Computed values

According to HLE17, Cs2ScTlI6 in R-3, No. 148 has a calculated largest eigenvalue gap in the neighborhood of the Fermi level of 2.407 eV and a calculated energy of the lowest unoccupied state relative to the highest occupied state of 2.407 eV.
According to hybrid DFT (HSE06), Ga5Al3P3As5 in P3m1, No. 156 has a calculated largest eigenvalue gap in the neighborhood of the Fermi level of 1.694 eV and a calculated energy of the lowest unoccupied state relative to the highest occupied state of 1.694 eV.
At the r²SCAN+D3(BJ) level, Li5NBr2 in Immm, No. 71 shows a calculated largest eigenvalue gap in the neighborhood of the Fermi level of 2.697 eV and a calculated energy of the lowest unoccupied state relative to the highest occupied state of 2.697 eV.
According to HSE06+D3(BJ), Ga7AlTe2Se6 in P3m1, No. 156 has a calculated largest eigenvalue gap in the neighborhood of the Fermi level of 1.308 eV and a calculated energy of the lowest unoccupied state relative to the highest occupied state of 1.308 eV.
At the HISS level, a N substitutional on O (N_O) (site 4 of 4) in LaTiP2O8 in C2, No. 5 (substitution level 1/32) (remark: doubtful) shows a calculated largest eigenvalue gap in the neighborhood of the Fermi level of 3.867 eV.
According to hybrid DFT (HSE06), a Ge substitutional on Bi (Ge_Bi) in BiAlO3 in P4mm, No. 99 (substitution level 1/8) has a calculated largest eigenvalue gap in the neighborhood of the Fermi level of 1.442 eV, a calculated energy of the lowest unoccupied state relative to the highest occupied state of 1.442 eV, a total spin magnetic moment of the cell of 1 μ_B and a highest spin moment of any atom of 0.223 μ_B.
At the DFT-PBEsol level, a La substitutional on Hf (La_Hf) in scheelite-type hafnium germanate (substitution level 1/4) shows a calculated largest eigenvalue gap in the neighborhood of the Fermi level of 3.855 eV and a calculated energy of the lowest unoccupied state relative to the highest occupied state of 0.000 eV.
According to GW (G₀W₀@r²SCAN), a K substitutional on Cs (K_Cs) in Cs2CoS2F in P-3m1, No. 164 (substitution level 1/8) has a calculated largest eigenvalue gap in the neighborhood of the Fermi level of 1.770 eV and a calculated energy of the lowest unoccupied state relative to the highest occupied state of 1.770 eV.
At the hybrid DFT (HSE06) level, a Ga substitutional on Al (Ga_Al) (site 2 of 4) in Al6N5As in R3, No. 146 (substitution level 1/12) shows a calculated largest eigenvalue gap in the neighborhood of the Fermi level of 3.090 eV and a calculated energy of the lowest unoccupied state relative to the highest occupied state of 3.090 eV.
At the DD-PBE0 level, a Pb substitutional on Bi (Pb_Bi) in NaBiZr2O6 in R3, No. 146 (substitution level 1/4) shows a calculated largest eigenvalue gap in the neighborhood of the Fermi level of 2.784 eV, a calculated energy of the lowest unoccupied state relative to the highest occupied state of 1.555 eV, a total spin magnetic moment of the cell of 1 μ_B and a highest spin moment of any atom of 0.203 μ_B.
At the hybrid DFT (HSE06) level, Na substituting for Li (3-fold site) in Li2TiTeO6 in R3 (1 in 8) shows a calculated largest eigenvalue gap in the neighborhood of the Fermi level of 3.952 eV and a calculated energy of the lowest unoccupied state relative to the highest occupied state of 3.952 eV. Experimentally, undoped Li2TiTeO6 (Pnn2) has a band gap of 3.67 eV.
According to DFT (r2SCAN), Sn substituting for Al in ScIn2AlO6 in R3 (1 in 4) has a calculated largest eigenvalue gap in the neighborhood of the Fermi level of 3.015 eV and a calculated energy of the lowest unoccupied state relative to the highest occupied state of 0.000 eV.
According to r²SCAN+rVV10, Cs3KCl4 in Cmmm has a calculated largest eigenvalue gap in the neighborhood of the Fermi level of 5.318 eV and a calculated energy of the lowest unoccupied state relative to the highest occupied state of 5.318 eV.
According to hybrid DFT (HSE06), Zn substituting for Li (6-fold site) in NaLi2CoF6 in R3 (1 in 8) (remark: doubtful) has a calculated largest eigenvalue gap in the neighborhood of the Fermi level of 2.704 eV.
At the hybrid DFT (HSE06) level, InGa2AlP4 in Amm2 shows a calculated largest eigenvalue gap in the neighborhood of the Fermi level of 2.146 eV and a calculated energy of the lowest unoccupied state relative to the highest occupied state of 2.146 eV.
According to DFT-PBEsol, Ca4Hf4Ge4O19Cl in C2, No. 5 has a calculated largest eigenvalue gap in the neighborhood of the Fermi level of 3.280 eV and a calculated energy of the lowest unoccupied state relative to the highest occupied state of 0.000 eV.